Nb5V3Au4 (P1) by r²SCAN+D3(BJ)-ATM+SOC (remark: doubtful: it includes the strain energy of another functional's geometry) -> energy of mixing ΔE_mix (reference states: V2Au and Nb2Au, both in space group C2/m) 23.73 meV atom⁻¹
HfNi2As2 (P-3m1) by r²SCAN+rVV10 -> density of states N(E) averaged over approximately E_F ± 0.2 eV 0.539 states/eV per atom
Zr2Fe2Al (Immm), +3% uniaxial strain along [100] by HSE12 -> wavenumber of the lowest-lying optical phonon at the Brillouin zone centre (negative if imaginary) 154.1 cm-1
monoclinic PdNiTe4 (P2/m, monoclinic), [001], [010] shear strain component = +4.5% by HSE06+D3(BJ) (remark: without LO-TO splitting) -> top zone-centre optical mode 238 cm-1
rhombohedral Hf2CrMn3 (R-3m, rhombohedral), uniaxial [1-100] strain of -0.75% by DFT (r2SCAN) (remark: doubtful) -> average Poisson strain 0.102 %
tetragonal TaFeRh2 (P4/mmm, tetragonal) by DFT (r2SCAN) (remark: doubtful; without LO-TO splitting) -> top zone-centre optical mode 241 cm-1
aluminium antimonide by DFT (LDA) -> computed E_g (direct) 1.520 eV; vs expt.: smallest direct gap = 2.22 eV
cubic Nb3CrC4 (Pm-3m, cubic), +2% equibiaxial strain in (001) by LAK -> computed E_gap 0.0 eV
hexagonal CsPbCO3F (P-6m2, hexagonal), +1% equibiaxial strain in (0001) by DFT-PBEsol -> wavenumber of the lowest-lying optical phonon at the Brillouin zone centre (negative if imaginary) 39.57 cm-1
monoclinic Ag2HfCl2Br4 (C2/m, monoclinic) by hybrid DFT (HSE06) -> computed E_gap 3.1 eV
AgZrSe2 (P-3m1) by DFT-PBEsol -> bulk modulus 88 GPa
LuNaSSe (R-3m) by DFT-PBEsol -> volume 23 Å³ per atom